Simulation summary

HSEsol gives Mg8Cd7ZnTe4Se12 (P1) a formation energy of -0.99 eV per atom.
RPBE gives the (20-1) surface of CuCd2InSe4 (Cm) a surface energy of 0.19 J/m².
DFT (r2SCAN) gives NbCo₂B₄ (Immm) a shear modulus of 210 GPa and a Young's modulus of 512 GPa.
HSE06 with spin-orbit coupling where it matters, at 300 K predicts that Cu2HgSnTe3S (Cm) has a density-of-states mass of the holes in HSE06 of 0.36 mₑ.
r2SCAN+rVV10 gives BaTeS₃ (Pnma) a static permittivity that screens a point charge of 13.0.
DFT (r2SCAN) predicts that NaCu₂Al₃ (P6/mmm) has a root-mean-square Fermi velocity of 7.43 10⁵ m/s, a plasma frequency along a of 5.49 eV, a plasma frequency along b of 5.49 eV and a plasma frequency along c of 6.25 eV.
DFT (r2SCAN) predicts that Ge₇CF₃₂ (I4̄3m) has a magnetic moment of 0.00 μB per atom.
G₀W₀@r2SCAN gives alpha-quartz SiO2 (P3221) (start: r²SCAN) a least direct gap by G0W0 from r2SCAN of 10.06 eV and an excess of the least direct gap over the band gap by G0W0 from r2SCAN of 0.31 eV. In the lab, SiO2 (P42/mnm) shows an optical gap of 8.75 eV (single crystal, 290 K, optical absorption threshold).
evGW0 gives AgZnGaS3 (I-42d) a computed band gap of 2.70 eV.
evGW0 from r2SCAN predicts that Sr₄ZrN₄ (P1̄) has a least direct gap by evGW0 of 2.04 eV.
DFT (r2SCAN) gives ThAlGe (I4₁md) a bulk modulus of 98 GPa.
hybrid DFT (HSE06) predicts that chalcopyrite magnesium silicon diphosphide (I4̄2d) has a formation energy of -0.50 eV per atom.
r2SCAN+U gives the spinel cobalt(II) chromite (100) surface a work function of 4.27 eV.
RPA, on RPBE's structures gives the β′-Ni₂TiAl (110) surface an adsorption energy of CO in the RPA of -1.76 eV.
hybrid DFT (HSE06) predicts that In₂₄PaV₇O₅₆ (Fmm2) has a computed band gap of 2.89 eV.
DD-RSH-CAM with spin-orbit coupling predicts that CdAlSbTe (R3m) has a computed excess of the least direct gap over the band gap by DD-RSH-CAM of 0.00 eV.
the RPA on parting layers (on PBEsol's orbitals, with r2SCAN+D4's spacing and relaxation) predicts that alpha-titanium nitride bromide has an exfoliation energy by the RPA of 13.5 meV/Å².
r2SCAN+D3 predicts that BiTeSe₄ (P2/m) has an exfoliation energy of 23.9 meV/Å² and an exfoliation energy without the dispersion term of 7.34 meV/Å².
DFT (r2SCAN) gives the Ca₃ZnMnO₆ (112̄0) surface (R3̄c) an ionization energy of 3.93 eV.
r2SCAN+rVV10 gives ScZr₄Te₄ (I4/m) a magnetic moment of 0.14 μB per atom.
DFT (r2SCAN) predicts that the (103) surface of Ca2Pd3AuSi4 (P-4m2) has a surface energy of 1.08 J/m².
DFT (r2SCAN) predicts that a dilute Al solute in Ta2N (P-31m) has a heat of solution of Al of 1.01 eV, a heat of solution of Al at saturation of 1.74 eV and a change of volume by one atom of Al of -2.0 Å³.
r2SCAN+rVV10 gives AgSn2Sb3 (Cc) a formation energy of 0.06 eV per atom.
DFT (r2SCAN) predicts that the HfMoTc (301) surface (Imma) has a surface energy of 2.96 J/m².
r2SCANh gives Bi3InTa4O16 (P2) a computed least direct gap of 4.15 eV, a density of 8.91 g/cm³ and an energy above competing phases of 55 meV/atom.
r2SCAN, against HSE06's band edges predicts that cadmium replacing indium in ordered In₀.₇₅Al₀.₂₅P (P4̄3m) has a defect's acceptor level, above the valence-band top of 0.16 eV and a defect's deepest level, from the nearer band edge of 0.16 eV.
r2SCAN+rVV10 gives Sc₅Se₂ (C2/c) a formation energy of -0.99 eV per atom.
r2SCAN+rVV10 gives InGaAsP (R3m) a flatness of the equilibrium shape of 1 and a mean surface energy of the equilibrium shape of 0.72 J/m².
DFT (r2SCAN) gives Zr₄Ga₂S (C2/m) a formation energy of -0.95 eV per atom.
DFT (r2SCAN) gives 1T-RhTe2 (P-3m1) a shear modulus of 17 GPa and a Young's modulus of 47 GPa.
r2SCAN+U with independent particles and HSE06's gap gives spinel manganous ferrite (gap: HSE06, wavelength: 589, thickness: 500) a spread of the onset of absorption between polarisations of 0.00 eV, an absorption coefficient at 589 nm of 0.51 per μm, a limiting solar efficiency of a film 500 nm thick of 17.0 % and an electronic permittivity by independent particles of 5.34.
DFT (r2SCAN) gives MgCrO4 (C2/m) a static dielectric constant of 7.4.